Computed values

When C2Cl4N3As in Cmcm is calculated with rVV10, the lowest optical phonon frequency at Γ (imaginary shown as negative) is 36.20 cm⁻¹. When K2AlF6 in P-3m1 (at 5 GPa) is calculated with DFT (r2SCAN), the a-axis length is 5.439 Å, the length of lattice vector c is 4.310 Å, the volumetric mass density is 3.295 g/cm3, the average nearest-neighbor distance ⟨d_NN⟩ is 1.979 Å, the minimum first-shell distance around F is 1.788 Å and the maximum first-shell F–neighbour separation r_max is 1.788 Å. When In₅GaAlN₇ in #160 is calculated with PET-MAD-S 1.6 (machine-learned potential), the isotropic shear modulus μ (Hill approximation) is 99.61 GPa, the Hill-averaged Young's modulus is 256.7 GPa, the elastic tensor component C11 is 348.7 GPa, the elastic tensor component C12 is 158.9 GPa, the elastic tensor component C13 is 96.96 GPa and the elastic tensor component C33 is 418.0 GPa. When ZnPbHg₆Se₈ in #6 is calculated with hybrid DFT (HSE06), the calculated bandgap energy is 0.44 eV. We ran DFT (r2SCAN) on CuGaSi2O6 in R3 and found that its m_e* is 0.37 mₑ. When Zr₅Cu₃ in #123 is calculated with BEEF-vdW, the near-Fermi-level density of states (DOS, window half-width ≈ 0.2 eV) is 0.808 states/eV per atom. We ran vdW-DF-cx on BaPbZn2O2S2 in P3m1 and found that its directionally averaged hole effective mass (harmonic mean) is 1.157 mₑ. When Co₂HfSi₂ in #139 (+1% axial strain in the [110] direction) is calculated with DFT (PBEsol), the average volume per atom is 13.0 Å^3/atom. We ran DFT (r2SCAN) on Ag3Pd3InSb in Imm2 (+1.2% biaxial strain in the (010) plane) and found that its calculated bandgap energy is 0.00 eV. We ran DFT (r2SCAN) on Na₄BaAs₂ in #166 (+3% (101̄0) biaxial strain) and found that its directionally averaged hole effective mass (harmonic mean) is 0.358 mₑ, its E_strain is 8.577 meV per atom and its average in-plane stress (tensile positive) is 1.577 GPa. When Sr2CaMgCu4Sb4 in C2/m is calculated with DFT (r2SCAN), the a-axis length is 18.23 Å, the length of lattice vector b is 4.449 Å, the length of lattice vector c is 7.726 Å, the volumetric mass density is 5.722 g/cm3, the average nearest-neighbor distance ⟨d_NN⟩ is 2.781 Å and the lattice angle β of the conventional cell is 114.7 °. We ran DFT (PBEsol) on Na₂ZrTeO₆ in #148 and found that its calculated direct gap E_g,dir is 2.814 eV. We ran DFT (r2SCAN) on NbSi₅C₆ in #115 and found that its bulk modulus B_0 is 217 GPa. We ran DFT (r2SCAN) on W₃CrB₄ in #44 (-1.5% axial strain in the [100] direction) and found that its a-axis length is 3.031 Å, its length of lattice vector b is 3.101 Å, its length of lattice vector c is 16.71 Å, its volumetric mass density is 13.68 g/cm3, its average nearest-neighbor distance ⟨d_NN⟩ is 2.056 Å and its minimum first-shell distance around W is 2.273 Å. We ran HSE06+D3 on C₇H₃F₂N in #11 and found that its calculated bandgap energy is 4.50 eV. We ran DFT (LDA) on Sc₄Te₃Se in #65 (Imma ordering, 42% unlike pairs) and found that its near-Fermi-level density of states (DOS, window half-width ≈ 0.4 eV) is 0.653 states/eV per atom. When Cd₂HgMg₂S₄Se in #5 (C2 ordering, 56% unlike pairs) is calculated with DFT (PBEsol), the average volume per atom is 19.7 Å^3/atom. When MgIrZn2O6 in R3 (at 15 GPa) is calculated with DFT (r2SCAN), the a-axis length is 5.072 Å, the length of lattice vector c is 13.11 Å, the volumetric mass density is 7.563 g/cm3, the average nearest-neighbor distance ⟨d_NN⟩ is 1.923 Å and the volume strain ε_V is -7.121 %. When LaPdCuZn in #160 (-1% (0001) biaxial strain) is calculated with mBEEF, the near-Fermi-level density of states (DOS, window half-width ≈ 0.2 eV) is 0.573 states/eV per atom and the mean magnitude of the group velocity on the Fermi surface is 5.239 10⁵ m/s. When AlN (P63mc) is measured, the volume is 10.43 Å³/atom (diffraction). We ran rVV10 on aluminium nitride (AlN) in #225 and found that its average volume per atom is 8.6 Å^3/atom. When wurtz-kesterite Li₂ZnSnS₄ is calculated with MACE-MPA-0 (machine-learned potential), the formation energy per atom is -0.91 eV/atom. When cubic BZO (-1% (110) biaxial strain) is calculated with DFT (PBEsol), the m_e* is 0.48 mₑ. When Ga₂Sb₄N₃P₃ in #156 is calculated with HSEsol, the calculated bandgap energy is 0.00 eV. We ran DFT (PBEsol) on Hf₂RuGe₂ in #127 and found that its bulk modulus B_0 is 177 GPa. When Mn₃HgS₄ in #25 is calculated with hybrid DFT (HSE06) (remark: not the ground state), the maximum local spin moment is 4.534 μ_B. When In2Al3P3S3 in Pmm2 is calculated with N12, the average volume per atom is 22.6 Å^3/atom. We ran SevenNet-l3i5 (machine-learned potential) on bismuth indate (BiInO₃) in #62 and found that its formation energy per atom is -1.37 eV/atom. We ran AM05 on Re₅Al in #65 and found that its average volume per atom is 14.4 Å^3/atom. We ran LC-ωPBE on Lu3FeO6 in Cmc21 and found that its calculated bandgap energy is 9.43 eV. We ran DFT (LDA) on Al₂TeSe in #186 and found that its formation energy per atom is -0.47 eV/atom. In the lab, unstrained PbWO4 (scheelite, I41/a) shows a band gap of 3.9 eV. When lead(II) tungstate (PbWO₄) in #88 (in the CaWO₄ lattice) is calculated with DFT (PBEsol), the calculated bandgap energy is 2.20 eV. Measurements on unstrained TaSi2 (P6422) find a volume of 14.47 Å³/atom (diffraction). We ran DFT (PBEsol) on tantalum disilicide (TaSi₂) in #12 (-3% axial strain in the [001] direction) and found that its average volume per atom is 15.6 Å^3/atom.